Simulation summary

Compound  Space group  Functional  Result  measured
R-phase BiFeO$_3$  -  PBEsol+DMFT at 600 K with no U on the anions  photon energy at which an insulator's absorption reaches 5 per μm by DMFT 2.6 eV; absorption coefficient at 633 nm by DMFT 0.4 per μm; reflectance at 633 nm by DMFT 21 %; gap of the paramagnet in DMFT's optics 1.7 eV; solar absorptance of a 200 nm film by DMFT 19.1 %  -
langbeinite-type Tl$_2$Mn$_2$(SO$_4$)$_3$  -  PBEsol+DMFT at 600 K with no U on the anions  photon energy at which an insulator's absorption reaches 5 per μm by DMFT 4.9 eV; absorption coefficient at 633 nm by DMFT 0.0 per μm; reflectance at 633 nm by DMFT 9 %; gap of the paramagnet in DMFT's optics 4.3 eV; solar absorptance of an insulator's 200 nm film by DMFT 0.00 %  -
GaCrTeO$_6$  #102  r²SCAN+DMFT at 600 K with no U on the anions  photon energy at which an insulator's absorption reaches 5 per μm by DMFT 2.9 eV; solar absorptance of a 200 nm film by DMFT 19.5 %; absorption coefficient at 633 nm by DMFT 0.8 per μm; reflectance at 633 nm by DMFT 16 %  -
CaMnSe$_2$  #166  r²SCAN+DMFT at 600 K with no U on the anions  photon energy at which an insulator's absorption reaches 5 per μm by DMFT 3.2 eV; solar absorptance of a 200 nm film by DMFT 5.5 %; absorption coefficient at 633 nm by DMFT 0.0 per μm; reflectance at 633 nm by DMFT 19 %; gap of the paramagnet in DMFT's optics 2.5 eV  -
alpha-NiMoO$_4$  -  r²SCAN+DMFT at 600 K with no U on the anions  photon energy at which an insulator's absorption reaches 5 per μm by DMFT 3.1 eV; solar absorptance of an insulator's 200 nm film by DMFT 4 %; absorption coefficient at 633 nm by DMFT 0.0 per μm; reflectance at 633 nm by DMFT 17 %; gap of the paramagnet in DMFT's optics 3.0 eV  band gap = 2.35 eV (monoclinic alpha-NiMoO4, powder, UV-Vis absorption)